Calculated properties

Ga<sub>2</sub>BP<sub>3</sub> (P3m1, trigonal) | GGA-PBEsol (remark: without LO-TO splitting) | top zone-centre optical mode: 718 1/cm
InN (F-43m, cubic) | vdW-DF2 (remark: without LO-TO splitting) | top zone-centre optical mode: 407 1/cm [experiment: InN (F-43m): highest zone-centre phonon = 457 cm⁻¹ (film, Raman scattering)]
K<sub>3</sub>PS<sub>4</sub> (I-43m, cubic) | PET-MAD-S 1.6+D3(BJ) (machine-learned potential) (remark: without LO-TO splitting) | top zone-centre optical mode: 504 1/cm
Cu<sub>2</sub>Si (Immm, orthorhombic) | r²SCAN (remark: without LO-TO splitting) | top zone-centre optical mode: 288 1/cm
CaGeP<sub>2</sub>O<sub>8</sub> (C2/m, monoclinic) | GGA-PBEsol (remark: without LO-TO splitting) | top zone-centre optical mode: 1194 1/cm
ordered Hg<sub>0.4</sub>Zn<sub>0.6</sub>S<sub>0.4</sub>Te<sub>0.6</sub> (Imm2, orthorhombic) | PET-MAD-S 1.6 (machine-learned potential) (remark: without LO-TO splitting) | top zone-centre optical mode: 272 1/cm
CdGeBi2 (I-42d) | PET-OMAD-S (machine-learned potential) (remark: without LO-TO splitting) | top zone-centre optical mode: 180 1/cm
CdAl2Te2Se2 (C2) | HSE (remark: without LO-TO splitting) | top zone-centre optical mode: 362 1/cm
MoMnFeAl (P4mm, tetragonal), +3.6% biaxial strain in the (100) plane | MACE-MPA-0 (machine-learned potential) (remark: without LO-TO splitting) | top zone-centre optical mode: 257 1/cm
SnHgZn3S3Te2 (Cm) | r²SCAN (remark: without LO-TO splitting) | top zone-centre optical mode: 315 1/cm
VTiSiC<sub>3</sub> (P3m1, trigonal), at 3 GPa | HSE (remark: without LO-TO splitting) | top zone-centre optical mode: 824 1/cm
Mg<sub>4</sub>RhAg (P4/mmm, tetragonal), at 1.5 GPa | HSE (remark: without LO-TO splitting) | top zone-centre optical mode: 347 1/cm
In2Ga2Sb3As (P3m1), +3% biaxial strain in the (0001) plane, other dimensions held | GGA-PBEsol (remark: without LO-TO splitting) | top zone-centre optical mode: 201 1/cm
NbVMo<sub>2</sub>Se<sub>8</sub> (Pmm2, orthorhombic) | r2SCAN+D3(BJ) (remark: without LO-TO splitting) | top zone-centre optical mode: 343 1/cm
Cd3ZnS3Te (P3m1), +3% biaxial strain in the (0001) plane, other dimensions held | PET-OMat-S (machine-learned potential) (remark: without LO-TO splitting) | top zone-centre optical mode: 285 1/cm
Se<sub>2</sub>S (C2, monoclinic), +1% biaxial strain in the (010) plane | HSE06+D3 (remark: without LO-TO splitting) | top zone-centre optical mode: 368 1/cm
cinnabar-type HgSe (P3<sub>2</sub>21, trigonal), +3% biaxial strain in the (11-20) plane, other dimensions held | MACE-MPA-0+D3(BJ) (machine-learned potential) (remark: without LO-TO splitting) | top zone-centre optical mode: 208 1/cm [experiment: unstrained HgSe (F-43m): highest zone-centre phonon = 132 cm⁻¹ (far-infrared reflectivity)]
LiBiTi<sub>2</sub>O<sub>6</sub> (P4mm, tetragonal) | LDA+U (remark: doubtful: it relaxed to a cell whose proportions differ from the given one's by over 8%; without LO-TO splitting) | top zone-centre optical mode: 817 1/cm
ZnBi<sub>2</sub>Te (R3m, rhombohedral) | SevenNet-0+D3(BJ) (machine-learned potential) (remark: without LO-TO splitting) | top zone-centre optical mode: 191 1/cm
ordered HgBr<sub>0.5</sub>I<sub>0.5</sub> (P4<sub>2</sub>cm, tetragonal) | rVV10 (remark: without LO-TO splitting) | top zone-centre optical mode: 127 1/cm
CsClI<sub>6</sub> (R-3m, rhombohedral) | LDA (remark: without LO-TO splitting) | top zone-centre optical mode: 188 1/cm
ordered CdS<sub>0.6</sub>Te<sub>0.4</sub> (I-4m2, tetragonal), -2.25% uniaxial strain along [001], other dimensions held | GGA-PBEsol (remark: without LO-TO splitting) | top zone-centre optical mode: 280 1/cm
SrPd<sub>2</sub>Al<sub>3</sub> (P6/mmm, hexagonal), on the lattice of SrCu2Al3 | SevenNet-l3i5 (machine-learned potential) (remark: without LO-TO splitting) | top zone-centre optical mode: 368 1/cm
B<sub>2</sub>PN (I-42d, tetragonal) | LDA (remark: without LO-TO splitting) | top zone-centre optical mode: 941 1/cm
HfAuZn2 (F-43m) | HSE (remark: without LO-TO splitting) | top zone-centre optical mode: 164 1/cm
ReNCl<sub>4</sub> (I4, tetragonal), at 2 GPa | rVV10 (remark: without LO-TO splitting) | top zone-centre optical mode: 976 1/cm
ordered In<sub>0.5</sub>Ga<sub>0.5</sub>SeI (Cm, monoclinic), +0.75% biaxial strain in the (010) plane | r2SCAN+D3(BJ) (remark: without LO-TO splitting) | top zone-centre optical mode: 262 1/cm
Na5BiF8 (C2/m), on the lattice of Ag5BiF8 | r²SCAN (remark: without LO-TO splitting) | top zone-centre optical mode: 423 1/cm
RbVCl<sub>6</sub> (F-43m, cubic) | MACE-MPA-0 (machine-learned potential) (remark: without LO-TO splitting) | top zone-centre optical mode: 329 1/cm
KYS2 (R-3m), +2% biaxial strain in the (11-20) plane, other dimensions held | WC (remark: without LO-TO splitting) | top zone-centre optical mode: 264 1/cm
Pb<sub>3</sub>SnSe<sub>4</sub> (R-3m, rhombohedral), -3% biaxial strain in the (0001) plane, other dimensions held | LDA (remark: without LO-TO splitting) | top zone-centre optical mode: 175 1/cm
YFe<sub>2</sub>P<sub>2</sub> (I4/mmm, tetragonal), on the lattice of YRu2P2 | r²SCAN (remark: without LO-TO splitting) | top zone-centre optical mode: 345 1/cm